First-principles data

Crystal, Symmetry, System, Theory, Longitudinal speed of sound in a polycrystal [km/s], Transverse speed of sound in a polycrystal [km/s], Elastic Debye temperature [K], lab value
rock-salt CsCl, -, -, PET-OMAD-S (machine-learned potential), 2.612, 1.385, 133.8, "CsCl (CsCl type, Pm-3m): longitudinal speed of sound = 2.809 km/s (298 K, Hill average from single-crystal constants, ultrasonic pulse), transverse speed of sound = 1.594 km/s (286 K, Hill average from single-crystal constants, ultrasonic pulse); CsCl (Pm-3m): Debye temperature = 175 K"
AuSb2, Pa-3, at 2 GPa, PET-OMAD-S (machine-learned potential), 3.540, 1.583, 183.9, "AuSb2 (Pa-3) at ambient pressure: Debye temperature = 152 K (from 197Au recoil-free fraction, Mössbauer recoil-free fraction)"
BeO, P42/mnm, +2.25% shear strain between [100] and [001], DFT (PBEsol), 11.39, 6.635, 1138, "unstrained BeO (P63mc): longitudinal speed of sound = 11.5 km/s (density 2.84 g/cm3, not fully dense), Debye temperature = 1200 K (approximate); unstrained BeO (wurtzite, P63mc): transverse speed of sound = 7.411 km/s (298 K, Hill average from single-crystal constants, ultrasonic pulse)"
rock-salt ZnO, Fm-3m, -, DFT (PBEsol), 6.365, 3.168, 495.2, "ZnO (P63mc): longitudinal speed of sound = 6.4 km/s (300 K), transverse speed of sound = 2.84 km/s (Voigt-Reuss-Hill average of measured elastic constants); ZnO (wurtzite, P63mc): Debye temperature = 416 K (extrapolated to 0 K)"